Computed values

CrBr3 (R-3) | LAK | a-axis length: 6.452 Å | c-axis length: 18.669 Å [observed: a = 6.26, c = 18.2 Å (hexagonal cell)]
D0a NbNi3 | MS2 | a-axis length: 4.196 Å | cell length b: 5.048 Å | c-axis length: 4.506 Å [observed: a = 4.25, b = 5.11, c = 4.54 Å (diffraction, on the paper's own axes)]
Bi2 Cd1 S4 (#12) | r2SCAN+rVV10 | a-axis length: 13.032 Å | cell length b: 3.976 Å | c-axis length: 14.695 Å | lattice angle β: 116.31 degrees [observed: a = 13.12, b = 3.986, c = 14.623 Å (single crystal, 296.2 K, single-crystal X-ray diffraction, on the paper's own axes)]
Bi2 Ca1 (#63) | HSE06+D3 | a-axis length: 4.665 Å | cell length b: 16.462 Å | c-axis length: 4.452 Å [observed: a = 4.696, b = 17.081, c = 4.611 Å (orthorhombic ZrSi2 type, 300 K, powder XRD, on the paper's own axes)]
2H-ZnS | DFT (PBE) | a-axis length: 3.850 Å | c-axis length: 6.310 Å [observed: a = 3.814, c = 6.258 Å (wurtzite, 298 K)]
Heusler Mn2VGa | vdW-DF3-opt2 | a-axis length: 5.767 Å [observed: a = 6.095 Å (diffraction)]
V (#229) | rVV10 | a-axis length: 3.008 Å [observed: a = 3.039 Å (293 K)]
tistarite (Ti2O3) | PBE0 | a-axis length: 5.194 Å | c-axis length: 13.529 Å [observed: a = 5.155, c = 13.61 Å (corundum)]
K2ZnSn2Se6 (P4/ncc) | PBE0 | a-axis length: 8.388 Å | c-axis length: 19.731 Å [observed: a = 8.151, c = 19.57 Å (293 K, diffraction)]
TeCl4 (C2/c) | r2SCANh | a-axis length: 17.344 Å | cell length b: 10.673 Å | c-axis length: 15.577 Å | lattice angle β: 116.83 degrees
Cs1 Cu1 S3 Zr1 (#63) | PBE0 | a-axis length: 3.791 Å | cell length b: 15.536 Å | c-axis length: 9.841 Å [observed: a = 3.781 Å (single crystal, 293 K, single-crystal X-ray diffraction, on the paper's own axes)]
foordite (SnNb2O6) | SCAN | a-axis length: 17.136 Å | cell length b: 4.885 Å | c-axis length: 5.583 Å | lattice angle β: 91.36 degrees [observed: SnNb2O6 (C2/c): a = 17.12 Å (film, 20 nm, X-ray diffraction, on the paper's own axes)]